Task: estimate the PBEsol result for Ga-I (-1.5% biaxial strain parallel to (001)).
Answer: lowest optical-branch frequency at the BZ center (negative for an imaginary mode) 82.77 cm^-1

Q: What does HSEsol give for α-TiNBr (Pmmn, No. 59) (under biaxial strain of +1.5% in the (001) plane, other dimensions fixed)?
A: The calculated minimum direct energy gap is 1.398 eV.

Task: estimate the LDA result for Ta₂NbN₃ (P-6, No. 174) (remark: doubtful).
Answer: density of states within about 0.2 eV of the Fermi energy 0.108 states/eV per atom

Q: What does HSE06@PBE give for rock-salt NaBr?
A: The calculated minimum direct energy gap is 5.310 eV.
In the lab, it shows a band gap of 7.5 eV (NaCl structure).

Q: What does LDA give for Sr₂NbSnO₆ (P4/mmm, No. 123)?
A: The enthalpy of formation is -2.88 eV atom⁻¹.

Task: estimate the PBEsol result for B1 NbC (3 GPa).
Answer: unit cell dimension a 4.430 angstrom, ρ 8.018 g/cm3, nearest-neighbor distance averaged over all atoms 2.215 angstrom, shortest C–neighbor distance in the first coordination shell 2.215 angstrom, maximum first-shell bond length around carbon 2.215 angstrom and ΔV/V -0.902 %
When NbC (Fm-3m) at ambient pressure is measured, the density is 7.78 g/cm³ (theoretical density). When NbC (face centered cubic, Fm-3m) at ambient pressure is measured, a = 4.47 Å.

Q: What does PBEsol give for ScZrCu₂ (Pm, No. 6)?
A: The density of states within about 0.2 eV of the Fermi energy is 0.785 states/eV per atom and the Fermi velocity averaged over the Fermi surface is 2.028 10⁵ m/s.

Task: estimate the optB88-vdW result for InGaBSb3 (Cm).
Answer: calculated energy gap 0.00 eV

Task: estimate the PBEsol result for ordered Ga₀.₂₅Al₀.₇₅As (Cm, No. 8).
Answer: V/N 22.9 Å³ per atom

Q: What does LDA give for a sheet of WMoO6 (remark: doubtful)?
A: The electron affinity (EA) is 7.81 eV.

Task: estimate the r2SCAN+D3(BJ) result for NbMoS₄ (P-3m1, No. 164) (+1.6% biaxial strain parallel to (0001)) (remark: doubtful: the average over energy may be far from the value at the Fermi level itself, and can even change the other way).
Answer: density of states within about 0.4 eV of the Fermi energy 0.349 states/eV per atom

Task: estimate the PBE result for Ga₂S₃ (R-3c, No. 167).
Answer: V/N 18.7 Å³ per atom
In the lab, Ga2S3 (Cc) shows a volume of 21.34 Å³/atom (294 K, diffraction).

Q: What does PBE give for Pd₆GeSi₂ (P-6, No. 174) (-1.5% biaxial strain parallel to (0001))?
A: The E_strained − E_unstrained is 2.990 meV/atom and the mean in-plane stress (negative in compression) is -2.239 GPa.

Task: estimate the PBEsol result for ZnGeSi₂N₄ (I-4, No. 82).
Answer: density of states within about 0.2 eV of the Fermi energy 0.084 states/eV per atom

Task: estimate the PBE result for HfSnO₄ (P-4m2, No. 115).
Answer: V/N 11.7 Å³ per atom

Task: estimate the PBE result for ordered PbSe₀.₅Te₀.₅ (R-3m, No. 166) (under biaxial strain of +1% in the (0001) plane, other dimensions fixed) (remark: without LO-TO splitting).
Answer: top zone-centre optical mode 115 cm^-1